lithium and vanadium co-doped zinc blende AlN, 16.7 at.% Li and 16.7 at.% V on the cation sublattice, stress-free, Al32Li8V8N48 SQS supercell, one configuration by r2SCAN+rVV10 (remark: not checked against measurements; an electronic state is unsure) -> lattice parameter a 4.402 angstrom
wurtzite-type Zn0.67Mg0.33O containing Sc at 4.17% of cation sites and charge-balancing cation vacancies at 2.08% of cation sites, stress-free, Zn29Mg16Sc2O48 SQS supercell, one configuration by PBEsol (remark: not checked against measurements) -> lattice parameter a 3.274 angstrom, unit-cell edge c 5.099 angstrom
rutile TiO2, (100) film strained 50% of the way to the lattice of WO2, space group Pnnm, the ideal rutile cell's axes by r2SCAN+rVV10 (remark: not checked against measurements; its symmetry isn't settled) -> lattice parameter a 4.551 angstrom, lattice parameter b 4.736 angstrom, cell parameter along the c axis 2.861 angstrom, V_f.u. 30.83 Å^3
La3Pd4Ge4 (space group No. 71), a is the shortest and c the longest lattice vector by r2SCAN -> lattice parameter a 4.257 angstrom, lattice parameter b 4.394 angstrom, unit-cell edge length c 25.160 angstrom [experiment: a = 4.229, b = 4.382, c = 25.011 Å (diffraction, on the paper's own axes)]
Ba-alloyed SrTiO3 perovskite with 3 Ba on the Sr sublattice per 4 formula units, lowest arrangement found, (111) film at +2% biaxial strain, space group Pm, pseudocubic axes a ≤ b ≤ c by PBEsol (remark: not checked against measurements; for one orientation of the dopants) -> lattice parameter a 3.998 angstrom, lattice parameter b 4.015 angstrom, cell parameter along the c axis 4.015 angstrom, V_f.u. 64.43 Å^3, ⟨B–X–B⟩ angle (B = octahedral cation, X = bridging anion) 170.8 °, greatest deviation of any interaxial angle from 90° 1.1 °
B2 LaZn by r2SCAN (remark: the lattice has imaginary phonons at 295 K in one or more functionals) -> lattice parameter a 3.754 angstrom [experiment: a = 3.76 Å (B2)]
polar Pca2₁ ZrO2 with cation-site fractions of 6.25% Lu and 6.25% Ta, stress-free, Zr28Lu2Ta2O64 SQS supercell, one configuration by LDA (remark: not checked against measurements) -> lattice parameter a 5.211 angstrom, lattice constant b 5.015 angstrom, unit-cell edge c 5.031 angstrom
sphalerite-structure AlN:Er (4.17 at.% of cations), stress-free, Al46Er2N48 SQS supercell, one configuration by r2SCAN (remark: not checked against measurements) -> lattice parameter a 4.405 angstrom